Simulation summary

Re (space group Pm-3n)
functional: AM05
mean atomic volume: 15 Å³ per atom
measured: Re (P63/mmc): volume 14.71 Å³/atom (diffraction)

Sr₄PbS₅ (space group I4/m)
functional: PBEsol
calculated min. direct gap: 2.379 eV

Ta₄Nb₃Ti (space group P4/mmm)
functional: r²SCAN
ΔHf: 0.0 eV per atom

Ba2IrO4 (space group I4/mmm), -0.5% biaxial strain in the (110) plane
functional: LDA
DOS near EF (about ±0.2 eV): 0.534 states/eV per atom

H₄FeO₂Br₂ (space group C2/m)
functional: r²SCAN
remark: doubtful: the run may have ended in a false, metastable or unconverged electronic or spin state; without LO-TO splitting
top zone-centre optical mode: 3615 1/cm

LuScN₂ (space group R3m)
functional: HSE03
calculated VBM–CBM gap: 0.6 eV

LiFeF₆ (space group P312)
functional: PBEsol
elastic stiffness constant C44: 11.08 GPa
isotropic Poisson ratio (VRH): 0.276
isotropic aggregate VP: 3.815 km/s
isotropic aggregate VS: 2.123 km/s
ΘD (elastic): 314.3 K

In₆GaP₄As₃ (space group R3m)
functional: HISS
calculated VBM–CBM gap: 1.1 eV